Calculated properties

We ran CHGNet 0.3.0 (machine-learned potential) on germanium-III (+1.2% uniaxial strain parallel to [110]) (remark: doubtful: it relaxed to a cell whose proportions differ from the given one's by over 8%; without LO-TO splitting) and found that its maximum zone-center phonon frequency (no LO-TO splitting) is 166 cm^-1. In experiments on unstrained Ge (diamond type, Fd-3m), the highest zone-centre phonon is 301 cm⁻¹ (Raman scattering).

When trigonal MgCdHgSe₃ (magnesium cadmium mercury selenide) [P3m1] ((112̄0) in-plane biaxial strain of -0.8%) is calculated with mBJ, the theoretical lowest direct band-gap energy E_dir is 1.235 eV.

When cubic O₃SrV ((110)-layered antiferromagnetic order) is calculated with PBE, the D(E) averaged from about 0.4 eV below to about 0.4 eV above E_F is 0.341 states/eV per atom.

When tetragonal Ba₂SnPbO₆ (barium tin lead oxide) [P4/mmm] is calculated with PBEsol (remark: doubtful), the D(E) averaged from about 0.2 eV below to about 0.2 eV above E_F is 0.050 states/eV per atom.

When orthorhombic intermetallic CoPtPdNi [Pmmm] is calculated with PET-OMat-S (machine-learned potential), the cell volume per atom is 13.3 Å³/atom.

We ran PBE+D3 on CuAu-I AlAs₂Ga and found that its cell volume per atom is 23.3 Å³/atom.

We ran rigid-ion Morse (force field) on orthorhombic GeO₆Si₂ [C222] (+1% uniaxial strain parallel to [010]) and found that its strain-induced change in total energy is 0.496 meV/atom and its σ_uniaxial (tensile > 0) is 1.074 GPa.

We ran LDA on orthorhombic O₄SiSn [Cmmm] (at the lattice parameters of GeSiO₄) and found that its theoretical energy band gap is 4.26 eV.

When cubic potassium hexabromoselenate (K₂SeBr₆) [Fm3̄m] (pressure: 2 GPa) is calculated with PBE+D3, the cell volume per atom is 29.6 Å³/atom. In experiments on K2SeBr6 (Fm-3m) at ambient pressure, the volume is 30.91 Å³/atom (diffraction).

When tetragonal intermetallic In₅GaBi₆ [P4̄m2] ((100) in-plane biaxial strain of +0.75%) is calculated with PBEsol, the ⟨σ_∥⟩ (tension positive) is 0.437 GPa.

We ran PBE on monoclinic PtPdIr₂Si₄ (platinum palladium iridium silicide) [Pm] (at the lattice parameters of PtPdNi₂Si₄) and found that its density of states at the Fermi energy is 0.146 states/eV per atom.

When Ni4Cu3Sn7 [P3m1] (on the lattice of Ni4Cu3In7) is calculated with PBEsol, the net magnetization is 0.04 μB per atom.

We ran rev-vdW-DF2 on hexagonal beryllium silicon nitride (BeSiN₂) [P6̄m2] and found that its cell volume per atom is 9.6 Å³/atom. Measurements on BeSiN2 (Pna21) find a volume of 8.36 Å³/atom (diffraction).

We ran r2SCAN on cubic Mo₆PtSi (molybdenum platinum silicide) [Pm3̄] (remark: doubtful) and found that its D(E) averaged from about 0.2 eV below to about 0.2 eV above E_F is 0.401 states/eV per atom.

We ran r2SCAN on rhombohedral BiFeO3 [R3c] (+1.6% uniaxial strain along [0001]) (remark: not the ground state) and found that its maximum site-projected spin moment is 3.927 Bohr magnetons. As measured, unstrained BiFeO3 (perovskite, R3c) has an ordered moment of 3.7 μB (for Fe, neutron diffraction).

We ran PBE+U on EuB2C [Pbam] and found that its net magnetization is 1.75 μB per atom.

When monoclinic MgCo₂V₂O₈ (magnesium cobalt vanadium oxide) [C2/m] is calculated with PBE+U, the formation energy from the elements is -2.18 eV atom⁻¹.

When tetragonal CsAgF₂ (cesium silver fluoride) [P4/mmm] is calculated with PBEsol (remark: without LO-TO splitting), the maximum zone-center phonon frequency (no LO-TO splitting) is 288 cm^-1.

When FePdSi4 [R-3m] (-1.5% biaxial strain in the (0001) plane) is calculated with r2SCAN+rVV10, the theoretical energy band gap is 0.00 eV.

When trigonal CsFeW₂O₈ (cesium iron tungsten oxide) [P3̄c1] is calculated with PBE+U, the cell volume per atom is 20.5 Å³/atom.

When monoclinic LuScTi₂O₇ (lutetium scandium titanium oxide) [C2/m] is calculated with r2SCAN, the formation energy from the elements is -3.61 eV atom⁻¹.

When hexagonal germanium monotelluride (GeTe) [P6₃mc] is calculated with LDA, the cell volume per atom is 31.2 Å³/atom. When GeTe (Fm-3m) is measured, the volume is 27.27 Å³/atom (diffraction).

When a sheet of PbS is calculated with LDA, the electron affinity χ is 3.05 eV.

When LaPd2As2 [I4/mmm] (+1.5% biaxial strain in the (001) plane) is calculated with r2SCAN, the D(E) averaged from about 0.2 eV below to about 0.2 eV above E_F is 0.307 states/eV per atom, the strain-induced change in total energy is 3.287 meV/atom and the ⟨σ_∥⟩ (tension positive) is 1.713 GPa.

When MgVAsO6 [Cm] (+0.75% uniaxial strain along [001]) is calculated with PBEsol, the theoretical energy band gap is 2.19 eV.

When trigonal HfTiVN₃ (hafnium titanium vanadium nitride) [P3m1] is calculated with SevenNet-l3i5 (machine-learned potential), the cell volume per atom is 9.9 Å³/atom.

When tetragonal Sr₄RhVO₈ (strontium rhodium vanadium oxide) [P4/mmm] is calculated with PBE+U, the cell volume per atom is 13.9 Å³/atom.

When orthorhombic Sr₂ZrTiO₆ (strontium zirconium titanium oxide) [Pmm2] is calculated with PBE, the theoretical lowest direct band-gap energy E_dir is 2.487 eV.

When rhombohedral SnHfO₃ (tin hafnium oxide) [R3̄] ((0001) in-plane biaxial strain of -4.5%) is calculated with rev-vdW-DF2, the a is 5.169 angstrom, the cell parameter along the c axis is 21.42 angstrom, the density ρ is 6.938 g/cc, the avg. NN distance r_NN is 2.069 angstrom, the shortest center-to-vertex distance in the O coordination polyhedron is 2.052 angstrom and the longest O–X distance (X = first-shell neighbor) is 2.135 angstrom.

When monoclinic CrPtS₄ (chromium platinum sulfide) [P2/m] (-0.75% uniaxial strain parallel to [001]) is calculated with rev-vdW-DF2, the net magnetization is 0.40 μB per atom.

When NiZnInP [P3m1] is calculated with SevenNet-0 (machine-learned potential), the lowest zone-centre optic mode frequency (negative when imaginary) is 11.17 cm^-1.

We ran PBEsol on tetragonal BrCs₃I₂ [P4/mmm] and found that its compression modulus is 14 GPa.